DFT results

When MoRu$_{6}$Co (#35) (-0.8% uniaxial strain along [010]) is calculated with r²SCAN, the unit-cell parameter a is 5.420 Å, the lattice parameter b is 8.438 Å, the length of lattice vector c is 4.673 Å, the crystal density is 11.83 g/cm³, the average distance from each atom to its closest neighbor is 2.603 Å and the shortest bond length from Ru to its first coordination sphere is 2.592 Å.
We ran r²SCAN on PtZn2Ge (P63/mmc) (-3% biaxial strain in the (0001) plane) and found that its unit-cell parameter a is 4.166 Å, its length of lattice vector c is 8.090 Å, its crystal density is 10.88 g/cm³, its average distance from each atom to its closest neighbor is 2.517 Å, its shortest bond length from Zn to its first coordination sphere is 2.629 Å and its maximum distance from Zn to its first-shell neighbors is 2.832 Å.
We ran r2SCAN+rVV10 on antimony triiodide (SbI$_{3}$) (#162) and found that its unit-cell parameter a is 7.403 Å, its length of lattice vector c is 6.956 Å, its crystal density is 5.054 g/cm³ and its average distance from each atom to its closest neighbor is 3.031 Å. When SbI3 (rhombohedral, R-3) is measured, the density is 4.92 g/cm³ (298 K).
When K2NiF4 (I4/mmm) is calculated with r²SCAN (remark: not the ground state), the unit-cell parameter a is 4.005 Å, the length of lattice vector c is 13.02 Å, the crystal density is 3.385 g/cm³ and the average distance from each atom to its closest neighbor is 2.179 Å. In experiments on it, a = 3.994, c = 13.04 Å (K2NiF4 type, 80 K).
We ran r2SCAN+D3(BJ) on C$_{16}$H$_{24}$B$_{2}$P$_{2}$ (#2) (at 1 GPa) and found that its unit-cell parameter a is 6.528 Å, its lattice parameter b is 7.410 Å, its length of lattice vector c is 8.675 Å, its crystal density is 1.308 g/cm³, its average distance from each atom to its closest neighbor is 1.154 Å and its shortest bond length from P to its first coordination sphere is 1.798 Å. Experiment gives C16H24B2P2 (P-1) a = 6.761, b = 7.616, c = 9.075 Å (single crystal, 99 K, single-crystal X-ray diffraction, on the paper's own axes).
When SbO$_{2}$IF$_{8}$ (#14) (at 2 GPa) is calculated with r2SCAN+D3(BJ), the unit-cell parameter a is 5.313 Å, the lattice parameter b is 9.549 Å, the length of lattice vector c is 12.01 Å, the crystal density is 4.795 g/cm³, the average distance from each atom to its closest neighbor is 1.837 Å and the shortest bond length from F to its first coordination sphere is 1.822 Å. In the lab, SbO2IF8 (P21/c) shows a = 5.72, b = 9.96, c = 12.56 Å (single crystal, single-crystal X-ray diffraction, on the paper's own axes).
We ran r²SCAN on Ga$_{2}$Al$_{4}$N$_{3}$As$_{3}$ (#156) and found that its unit-cell parameter a is 3.562 Å, its length of lattice vector c is 17.71 Å, its crystal density is 4.388 g/cm³ and its average distance from each atom to its closest neighbor is 2.079 Å.
When Co$_{3}$Ni (#166) (+1.5% biaxial strain in the (0001) plane) is calculated with GGA-PBEsol, the unit-cell parameter a is 2.484 Å, the length of lattice vector c is 23.85 Å, the crystal density is 9.207 g/cm³, the average distance from each atom to its closest neighbor is 2.446 Å, the shortest bond length from Co to its first coordination sphere is 2.441 Å and the maximum distance from Co to its first-shell neighbors is 2.484 Å.
We ran r²SCAN on Cr$_{8}$Ru (#139) (+3% biaxial strain in the (001) plane) and found that its unit-cell parameter a is 8.806 Å, its length of lattice vector c is 2.793 Å, its crystal density is 7.929 g/cm³, its average distance from each atom to its closest neighbor is 2.439 Å, its shortest bond length from Ru to its first coordination sphere is 2.572 Å and its maximum distance from Ru to its first-shell neighbors is 2.954 Å.
When La$_{3}$TiSb$_{5}$ (#193) is calculated with r²SCAN, the unit-cell parameter a is 9.642 Å, the length of lattice vector c is 6.281 Å, the crystal density is 7.049 g/cm³, the average distance from each atom to its closest neighbor is 3.043 Å, the shortest bond length from Sb to its first coordination sphere is 2.857 Å and the maximum distance from Sb to its first-shell neighbors is 3.586 Å. When La3TiSb5 (P63/mcm) is measured, a = 9.532 Å (295 K, powder X-ray diffraction).
When chromium silicon telluride (CrSiTe$_{3}$) (#148) is calculated with r2SCAN+rVV10, the unit-cell parameter a is 6.814 Å, the length of lattice vector c is 20.91 Å, the crystal density is 5.486 g/cm³ and the average distance from each atom to its closest neighbor is 2.526 Å. As measured, it has a = 6.76, c = 20.67 Å (rhombohedral layered, hexagonal setting, X-ray diffraction) and a density of 5.621 g/cm³ (hexagonal, calculated from X-ray cell).
When PtTa$_{2}$S$_{4}$Se$_{2}$ (#12) (-1.2% uniaxial strain along [010]) is calculated with r2SCAN+D3(BJ), the unit-cell parameter a is 12.23 Å, the lattice parameter b is 3.267 Å, the length of lattice vector c is 9.981 Å, the crystal density is 7.749 g/cm³, the average distance from each atom to its closest neighbor is 2.421 Å and the shortest bond length from S to its first coordination sphere is 2.326 Å.
When potassium hydrogen selenite (KHSeO$_{3}$) (#2) is calculated with r²SCAN, the unit-cell parameter a is 5.001 Å, the lattice parameter b is 5.720 Å, the length of lattice vector c is 6.655 Å, the crystal density is 3.270 g/cm³ and the average distance from each atom to its closest neighbor is 1.631 Å.
We ran r2SCAN+D3(BJ) on antimony trisulfide (Sb$_{2}$S$_{3}$) (#11) and found that its unit-cell parameter a is 7.865 Å, its lattice parameter b is 3.821 Å, its length of lattice vector c is 8.341 Å, its crystal density is 4.511 g/cm³, its average distance from each atom to its closest neighbor is 2.534 Å and its β angle of the conventional unit cell is 93.86 degrees. Measurements on Sb2S3 (orthorhombic, Pnma) find a density of 4.64 g/cm³.
When C$_{4}$H$_{4}$O$_{2}$ (#4) is calculated with HSE06+D3, the unit-cell parameter a is 3.855 Å, the lattice parameter b is 7.062 Å, the length of lattice vector c is 7.630 Å, the crystal density is 1.371 g/cm³, the average distance from each atom to its closest neighbor is 1.124 Å and the β angle of the conventional unit cell is 101.3 degrees. As measured, it has a = 7.887, b = 7.121, c = 3.937 Å (single crystal, single-crystal X-ray diffraction, on the paper's own axes).
When Hf2ZrSnS8 (P1) (at 1 GPa) is calculated with r2SCAN+D3(BJ), the unit-cell parameter a is 6.841 Å, the lattice parameter b is 7.251 Å, the length of lattice vector c is 11.18 Å, the crystal density is 5.185 g/cm³, the average distance from each atom to its closest neighbor is 2.529 Å and the shortest bond length from Zr to its first coordination sphere is 2.537 Å.